KCaI2Br (space group P1, #1), +2% biaxial strain parallel to (001)
functional: DFT (PBEsol)
lowest ω_opt(Γ) (< 0 if imaginary): 31.11 cm⁻¹
direction-averaged optical dielectric constant: 3.124
directionally averaged long-wavelength refractive index: 1.767

K5AgO2Po (space group P4/mmm, #123)
functional: r2SCAN+D3(BJ)-ATM
average volume per atom: 29.9 Å^3/atom

RbAg3Se2 (rubidium silver selenide) (space group P-3m1, #164), in the CsAg3Se2 lattice
functional: hybrid DFT (HSE06)
calculated band gap Eg: 2.72 eV

Co2Al2Ge (cobalt aluminum germanide) (space group C2/m, #12)
functional: DFT (PBEsol)
calculated band gap Eg: 0.00 eV

rhombohedral Al4C3 (space group R-3m), -1.5% uniaxial strain along [1-100]
functional: optB88-vdW
average volume per atom: 11.5 Å^3/atom
lab value: unstrained Al4C3 (R-3m): volume 11.42 Å³/atom (diffraction)

YSc3In2N6 (yttrium scandium indium nitride) (space group P3m1, #156), +3% biaxial strain parallel to (10-10)
functional: DFT (PBEsol)
lowest ω_opt(Γ) (< 0 if imaginary): 60.52 cm⁻¹

CrB-type NbB (space group Cmcm, #63), strained +1.5% in shear between [001] and [010]
functional: DFT (PBEsol)
density of states within about 0.2 eV of the Fermi energy: 0.237 states/eV per atom
average Fermi velocity: 6.007 10⁵ m/s
E_strained − E_unstrained: 1.598 meV/atom
shear stress component: 3.024 GPa

LiSrAs (lithium strontium arsenide) (space group P63/mmc, #194)
functional: DFT (PBEsol)
remark: doubtful
static dielectric constant ε0: 24.6

Hf2SnGeO8 (space group C222)
functional: DFT (r2SCAN)
static dielectric constant ε0: 10.6

KInMo2O8 (potassium indium molybdenum oxide) (space group P-3m1, #164)
functional: HSE06+BSE
Eb (lowest direct exciton): 2.419 eV
energy of the first bright exciton: 4.024 eV
real part of the complex refractive index at 589 nm with excitonic effects: 1.827

CdGaAsSe (space group R3m, #160)
functional: DFT (LDA)
heat of formation: -0.40 eV atom⁻¹

Sr3Al2As3P (space group C2), +1.2% uniaxial strain along [100]
functional: hybrid DFT (HSE06)
lowest ω_opt(Γ) (< 0 if imaginary): 58.20 cm⁻¹

intermetallic Pd5Ag3 (space group Cmmm, #65), +0.8% uniaxial deformation along [010]
functional: rMS-RPBEl
density of states within about 0.2 eV of the Fermi energy: 0.806 states/eV per atom
E_strained − E_unstrained: 0.216 meV/atom
uniaxial stress σ (positive in tension): 0.705 GPa

Li2HfCl6 (lithium hafnium chloride) (space group R-3, #148), -2% uniaxial deformation along [11-20]
functional: r2SCAN+rVV10
calculated direct band gap: 4.664 eV

Hf2InN (space group P63/mmc)
functional: DFT (PBEsol)
lowest ω_opt(Γ) (< 0 if imaginary): 50.49 cm⁻¹
e-ph resistivity at 300 K (I ∥ ab): 22.19 micro-ohm cm
ρph(300 K) along c: 25.33 micro-ohm cm
dimensionless electron–phonon coupling λel-ph: 0.330
average distance an electron travels between collisions at 300 K: 8.392 nm

intermetallic AgAu5In2 (space group I4/mmm, #139)
functional: hybrid DFT (HSE06)
remark: doubtful: it relaxed to a cell whose proportions differ from the given one's by over 8%
average volume per atom: 18.4 Å^3/atom

HgPb2ZnTe4 (mercury lead zinc telluride) (space group C2/m, #12), in the HgSn2ZnTe4 lattice
functional: PET-OMat-S (machine-learned potential)
remark: without LO-TO splitting
highest optical phonon frequency at Γ: 127 cm⁻¹

intermetallic BaPt3 (space group R-3m, #166)
functional: HSEsol
density of states within about 0.2 eV of the Fermi energy: 0.383 states/eV per atom

Y6BiO12 (yttrium bismuth oxide) (space group R-3, #148), -3% biaxial strain parallel to (11-20)
functional: DFT (r2SCAN)
density of states within about 0.4 eV of the Fermi energy: 0.524 states/eV per atom
E_strained − E_unstrained: 20.16 meV/atom
average in-plane stress (σxx + σyy)/2 (tensile > 0): -7.996 GPa

rutile GeO2 (space group P42/mnm), -0.75% biaxial strain in the (110) plane
functional: TPSSh
calculated band gap Eg: 3.23 eV
lab value: unstrained GeO2 (rutile, P42/mnm): band gap 4.68 eV

half-Heusler TiPtGe, +0.75% uniaxial deformation along [110]
functional: hybrid DFT (HSE06)
calculated band gap Eg: 1.60 eV

RbGaAsH (space group P3m1, #156), in the RbAlAsH lattice
functional: hybrid DFT (HSE06)
calculated band gap Eg: 1.73 eV

TiNbB4 (titanium niobium boride) (space group Pmma, #51), 2/2 superlattice
functional: DFT (PBEsol)
electrical resistivity at 300 K: 8.0 micro-ohm cm

ScBrI2 (space group C2/m, #12), under 1.5 GPa
functional: DFT (LDA)
calculated band gap Eg: 0.96 eV